First-principles data

BEEF-vdW predicts that monoclinic intermetallic Ni8AgAu (space group P2/m, #10) has a volume of 12.7 Å³/atom. LDA gives rhombohedral scandium indium telluride ScInTe2 (space group R-3m, #166) a density of states within about 0.2 eV of the Fermi level of 0.240 states/eV per atom and a mean Fermi velocity of 2.576 10⁵ m/s. Stillinger-Weber (force field) gives monoclinic ordered Cd0.75Hg0.25Se (space group Cm, #8) a highest zone-centre vibration of the computed cell of 253.7 cm⁻¹ and an energy of mixing from CdSe and HgSe in the P63mc structure of 0.095 meV/atom. N12 predicts that Bi2VSbO8 (space group I-4) (remark: doubtful: it includes the strain energy of another functional's geometry) has a formation energy of -1.63 eV/atom. HSE predicts that hexagonal tantalum monocarbide (TaC) (space group P-62m, #189) has a volume of 12.0 Å³/atom. Measurements on TaC (Fm-3m) find a volume of 11.04 Å³/atom (diffraction). HSE06+BSE predicts that tetragonal lithium silver iodide Li3AgI4 (space group I-42m, #121) has a refractive index at 589 nm with excitons of 2.098. r2SCAN0 predicts that trigonal ordered GaAs0.5Sb0.5 (space group P3m1, #156) has a calculated band gap of 0.94 eV. In experiments on GaAs0.5Sb0.5 (alloy, F-43m), the band gap is 0.81 eV. SCAN+rVV10 predicts that tetragonal intermetallic ZrNb2W3 (space group P4/mmm, #123) has a volume of 17.1 Å³/atom. GGA-PBEsol predicts that trigonal intermetallic Y2CuAl3 (space group P3m1, #156) has an elastic constant C33 of 98.49 GPa, an elastic constant C44 of 71.45 GPa, a Drude plasma energy (mean over directions) of 2.837 eV, a Drude plasma energy (in the basal plane) of 3.235 eV, a resistivity times mean free path, ρλ (mean over directions) of 26.17 10⁻¹⁶ Ω m² and a resistivity times mean free path, ρλ (in the basal plane) of 21.49 10⁻¹⁶ Ω m². GGA-PBEsol gives monoclinic ordered Ga0.5Al0.25In0.25As0.75Sb0.25 (space group Cm, #8) ((100)-plane biaxial strain: +1%) (remark: without LO-TO splitting) a highest zone-center phonon of 341 cm-1. SCAN gives tetragonal intermetallic MoNi2Al (space group P4/mmm, #123) a density of states within about 0.2 eV of the Fermi level of 0.765 states/eV per atom and a mean Fermi velocity of 3.705 10⁵ m/s. PET-MAD-S 1.6 (machine-learned potential) gives orthorhombic intermetallic La2CuAu (space group Amm2, #38) a volume of 26.2 Å³/atom. HSE06+D3(BJ) gives WRe2S2Se4 (space group Cm) a volume of 18.3 Å³/atom. PET-OMAD-S (machine-learned potential) gives orthorhombic intermetallic TaIrCu (space group Cmcm, #63) a lowest optical phonon at the zone centre (negative if imaginary) of 57.02 cm⁻¹. HISS predicts that Ag2SiSTe2 (space group Cmc21) has a calculated smallest direct gap of 1.970 eV. r²SCAN predicts that Mg2SiO4 (space group Fd-3m) has a lattice constant a of 8.062 Å, a density of 3.567 g/cm³, a mean distance to the nearest neighbour of 1.778 Å, a shortest distance from Si to its first shell of neighbours of 1.664 Å and a longest distance from Si to its first shell of neighbours of 1.664 Å. When it is measured, a = 8.063 Å (diffraction) and the density is 3.563 g/cm³ (γ (ringwoodite), 298 K).